CsBa2(N3)5 (Pnma): calculated and measured properties

Volume
- calculated, DFT-r2SCAN: 17.53 Å³/atom
- lab: 17.44 Å³/atom (diffraction)